DFT results

Rh (metallic rhodium) | GFN1-xTB (tight binding) | Hill-averaged shear modulus G$_{H}$: 86.39 GPa | VRH Young's modulus: 225.5 GPa | C$_{11}$: 299.4 GPa | C$_{12}$: 140.0 GPa | C$_{44}$: 91.14 GPa [expt.: shear modulus = 147 GPa (fcc), Young's modulus = 386 GPa (293 K, 99% purity), C11 = 412.6 GPa (single crystal, 300 K), C12 = 194 GPa (single crystal), C44 = 184 GPa (single crystal)]
HgZn$_{4}$Te$_{5}$ (space group Imm2) | Stillinger-Weber (force field) | Hill-averaged shear modulus G$_{H}$: 18.96 GPa | VRH Young's modulus: 50.54 GPa | Hill-averaged Poisson ratio: 0.333 | polycrystalline longitudinal sound velocity: 3.489 km s⁻¹ | polycrystalline transverse sound velocity: 1.746 km s⁻¹ | Debye temperature from elastic constants: 189.0 K
LaIn3 (space group Pm-3m) | PET-OMat-S (machine-learned potential) | Hill-averaged shear modulus G$_{H}$: 25.09 GPa | VRH Young's modulus: 64.05 GPa | C$_{11}$: 79.16 GPa | C$_{12}$: 31.98 GPa | C$_{44}$: 26.15 GPa | Hill-averaged Poisson ratio: 0.276
NaLiGe2 (space group C2) | PET-OMAD-S (machine-learned potential) | Hill-averaged shear modulus G$_{H}$: 12.13 GPa | VRH Young's modulus: 32.36 GPa | Hill-averaged Poisson ratio: 0.334 | polycrystalline longitudinal sound velocity: 3.668 km s⁻¹ | polycrystalline transverse sound velocity: 1.833 km s⁻¹ | Debye temperature from elastic constants: 225.0 K
MgTe (space group Fm-3m) | PBEsol | Hill-averaged shear modulus G$_{H}$: 33.21 GPa | VRH Young's modulus: 81.63 GPa | C$_{11}$: 100.5 GPa | C$_{12}$: 25.09 GPa | C$_{44}$: 30.51 GPa
YGdP$_{2}$ (space group R$\bar{3}$m) | PET-OMat-S (machine-learned potential) | Hill-averaged shear modulus G$_{H}$: 51.20 GPa | VRH Young's modulus: 126.4 GPa | C$_{11}$: 143.7 GPa | C$_{12}$: 40.58 GPa | C$_{13}$: 53.61 GPa | C$_{33}$: 130.4 GPa
wurtzite gallium(III) arsenide (space group P6$_{3}$mc) | GFN1-xTB (tight binding) | Hill-averaged shear modulus G$_{H}$: 30.18 GPa | VRH Young's modulus: 76.75 GPa | relative energy vs. the sphalerite-type polymorph: 3.66 meV per atom [expt.: GaAs (F-43m): Young's modulus = 118 GPa; GaAs (zincblende, F-43m): shear modulus = 48.8 GPa (isotropic polycrystal average)]
Ni$_{2}$CoRuSi$_{8}$ (space group P2/m) | PET-OMat-S (machine-learned potential) | Hill-averaged shear modulus G$_{H}$: 39.65 GPa | VRH Young's modulus: 109.9 GPa
ilmenite-type zinc metagermanate (space group R$\bar{3}$) | rigid-ion Morse (force field) | Hill-averaged shear modulus G$_{H}$: 88.42 GPa | VRH Young's modulus: 230.0 GPa | C$_{11}$: 388.3 GPa | C$_{12}$: 150.3 GPa | C$_{13}$: 88.72 GPa | C$_{33}$: 317.2 GPa
BaCaSn2O6 (barium calcium tin oxide) (space group P4/mmm) | PBE | Hill-averaged shear modulus G$_{H}$: 81.15 GPa | VRH Young's modulus: 204.1 GPa | C$_{11}$: 264.0 GPa | C$_{12}$: 83.20 GPa | C$_{13}$: 75.16 GPa
CdZnO2 (space group R3m) | SevenNet-0 (machine-learned potential) | Hill-averaged shear modulus G$_{H}$: 25.62 GPa | VRH Young's modulus: 71.16 GPa | C$_{11}$: 144.2 GPa | C$_{12}$: 79.65 GPa | C$_{13}$: 81.87 GPa | C$_{33}$: 195.3 GPa
Al$_{3}$Ti$_{3}$C$_{5}$ (space group P6$_{3}$/mmc) | PET-OMAD-S (machine-learned potential) | Hill-averaged shear modulus G$_{H}$: 147.0 GPa | VRH Young's modulus: 355.8 GPa | C$_{11}$: 412.7 GPa | C$_{12}$: 154.8 GPa | C$_{13}$: 91.79 GPa | C$_{33}$: 357.1 GPa
antifluorite Li2Te (space group Fm-3m) | PET-OMAD-S+D3(BJ) (machine-learned potential) | Hill-averaged shear modulus G$_{H}$: 17.48 GPa | VRH Young's modulus: 44.81 GPa | C$_{11}$: 51.68 GPa | C$_{12}$: 25.45 GPa | C$_{44}$: 21.19 GPa | Hill-averaged Poisson ratio: 0.282
Zr3W3Al2C4 (space group P-3m1) | PET-OMat-S (machine-learned potential) | Hill-averaged shear modulus G$_{H}$: 109.0 GPa | VRH Young's modulus: 272.1 GPa | C$_{11}$: 306.7 GPa | C$_{12}$: 102.0 GPa | C$_{13}$: 126.8 GPa | C$_{33}$: 297.5 GPa
Sb$_{2}$Te$_{3}$ (antimony tritelluride) (space group R$\bar{3}$m) | PET-MAD-S 1.6+D3(BJ) (machine-learned potential) | Hill-averaged shear modulus G$_{H}$: 17.97 GPa | VRH Young's modulus: 44.74 GPa | C$_{11}$: 60.89 GPa | C$_{12}$: 16.70 GPa | C$_{13}$: 18.66 GPa | C$_{33}$: 38.61 GPa [expt.: shear modulus = 18 GPa (polycrystal, 300 K, resonant ultrasound), Young's modulus = 45 GPa (polycrystal, 300 K, resonant ultrasound)]
Zn$_{3}$HgS$_{3}$Se (space group P3m1) | PET-OMat-S+D3(BJ) (machine-learned potential) | Hill-averaged shear modulus G$_{H}$: 26.60 GPa | VRH Young's modulus: 70.31 GPa | C$_{11}$: 98.82 GPa | C$_{12}$: 49.79 GPa | C$_{13}$: 42.43 GPa | C$_{33}$: 126.5 GPa
B2 MgAu (space group Pm$\bar{3}$m) | PET-OMat-S (machine-learned potential) | Hill-averaged shear modulus G$_{H}$: 32.51 GPa | VRH Young's modulus: 85.96 GPa | C$_{11}$: 104.8 GPa | C$_{12}$: 68.50 GPa | C$_{44}$: 48.00 GPa | Hill-averaged Poisson ratio: 0.322
Al$_{9}$VTa$_{2}$ (space group Fmmm) | MACE-MPA-0 (machine-learned potential) | Hill-averaged shear modulus G$_{H}$: 101.1 GPa | VRH Young's modulus: 248.0 GPa | Hill-averaged Poisson ratio: 0.227 | polycrystalline longitudinal sound velocity: 6.878 km s⁻¹ | polycrystalline transverse sound velocity: 4.088 km s⁻¹ | Debye temperature from elastic constants: 546.4 K
Li3Mn3SbO8 (space group C2/m) | MACE-MPA-0 (machine-learned potential) | Hill-averaged shear modulus G$_{H}$: 41.62 GPa | VRH Young's modulus: 107.7 GPa | Hill-averaged Poisson ratio: 0.294 | polycrystalline longitudinal sound velocity: 5.755 km s⁻¹ | polycrystalline transverse sound velocity: 3.108 km s⁻¹ | Debye temperature from elastic constants: 461.8 K
ZnSnO$_{3}$ (zinc metastannate) (space group C2/m) | SevenNet-0 (machine-learned potential) | Hill-averaged shear modulus G$_{H}$: 41.96 GPa | VRH Young's modulus: 112.2 GPa
LiAlS$_{2}$ (lithium aluminum disulfide) (space group R3m) | PET-OMat-S (machine-learned potential) | Hill-averaged shear modulus G$_{H}$: 19.56 GPa | VRH Young's modulus: 50.13 GPa | C$_{11}$: 88.48 GPa | C$_{12}$: 34.41 GPa | C$_{13}$: 16.42 GPa | C$_{33}$: 51.53 GPa
CoPtFe2 (space group Pmmm) | EAM (force field) | Hill-averaged shear modulus G$_{H}$: 40.25 GPa | VRH Young's modulus: 111.9 GPa | Hill-averaged Poisson ratio: 0.390 | polycrystalline longitudinal sound velocity: 4.191 km s⁻¹ | polycrystalline transverse sound velocity: 1.779 km s⁻¹ | Debye temperature from elastic constants: 262.0 K
Pb$_{2}$GeSiO$_{8}$ (space group Pm) | MACE-MPA-0 (machine-learned potential) | Hill-averaged shear modulus G$_{H}$: 74.74 GPa | VRH Young's modulus: 192.9 GPa | Hill-averaged Poisson ratio: 0.291 | polycrystalline longitudinal sound velocity: 5.761 km s⁻¹ | polycrystalline transverse sound velocity: 3.130 km s⁻¹ | Debye temperature from elastic constants: 458.4 K
Fe$_{6}$CoMn (space group Pmm2) | MEAM (force field) | Hill-averaged shear modulus G$_{H}$: 53.96 GPa | VRH Young's modulus: 146.8 GPa
cubic strontium disilicide | PET-OMAD-S (machine-learned potential) | Hill-averaged shear modulus G$_{H}$: 30.95 GPa | VRH Young's modulus: 78.85 GPa | C$_{11}$: 83.89 GPa | C$_{12}$: 45.30 GPa | C$_{44}$: 42.48 GPa | Hill-averaged Poisson ratio: 0.274
Ag (elemental silver) | EAM (force field) | Hill-averaged shear modulus G$_{H}$: 29.87 GPa | VRH Young's modulus: 81.78 GPa | C$_{11}$: 124.8 GPa | C$_{12}$: 93.82 GPa | C$_{44}$: 46.28 GPa | Hill-averaged Poisson ratio: 0.369 [expt.: shear modulus = 29.5 GPa, Young's modulus = 83 GPa (fcc), C11 = 124 GPa (A1, single crystal, 298 K, adiabatic), C12 = 93 GPa (single crystal, 300 K), C44 = 46.1 GPa (A1, single crystal, 298 K, adiabatic), Poisson's ratio = 0.367 (isotropic)]
AuInS2 (space group P3m1) | PET-MAD-S 1.6 (machine-learned potential) | Hill-averaged shear modulus G$_{H}$: 9.17 GPa | VRH Young's modulus: 25.85 GPa | C$_{11}$: 91.11 GPa | C$_{12}$: 71.49 GPa | C$_{13}$: 14.84 GPa | C$_{33}$: 68.25 GPa
GaAlNP (space group P3m1) | PBEsol | Hill-averaged shear modulus G$_{H}$: 62.07 GPa | VRH Young's modulus: 158.5 GPa | C$_{11}$: 203.6 GPa | C$_{12}$: 82.16 GPa | C$_{13}$: 60.96 GPa | C$_{33}$: 253.3 GPa
MgBeO2 (space group P3m1) | PBEsol | Hill-averaged shear modulus G$_{H}$: 53.63 GPa | VRH Young's modulus: 143.9 GPa | C$_{11}$: 214.1 GPa | C$_{12}$: 116.3 GPa | C$_{13}$: 102.5 GPa
PbGe$_{9}$ (space group Imm2) | SevenNet-l3i5 (machine-learned potential) | Hill-averaged shear modulus G$_{H}$: 21.09 GPa | VRH Young's modulus: 56.04 GPa | Hill-averaged Poisson ratio: 0.328 | polycrystalline longitudinal sound velocity: 3.834 km s⁻¹ | polycrystalline transverse sound velocity: 1.938 km s⁻¹ | Debye temperature from elastic constants: 219.9 K
GaSb (gallium antimonide) | PBEsol+D3(BJ) | Hill-averaged shear modulus G$_{H}$: 32.37 GPa | VRH Young's modulus: 81.41 GPa | C$_{11}$: 85.67 GPa | C$_{12}$: 41.12 GPa | C$_{44}$: 41.59 GPa [expt.: shear modulus = 34.2 GPa (isotropic average of measured elastic constants), Young's modulus = 85 GPa (polycrystal, 298 K), C11 = 88.4 GPa (at 298 K, from ultrasonic wave velocities), C12 = 40.4 GPa (cubic, 298 K), C44 = 43.2 GPa (cubic)]
AsF$_{5}$ (arsenic pentafluoride) (space group I4/m) | PET-OMat-S+D3(BJ) (machine-learned potential) | Hill-averaged shear modulus G$_{H}$: 12.99 GPa | VRH Young's modulus: 31.74 GPa | C$_{11}$: 12.25 GPa | C$_{12}$: 8.05 GPa | C$_{13}$: 4.83 GPa | C$_{33}$: 192.5 GPa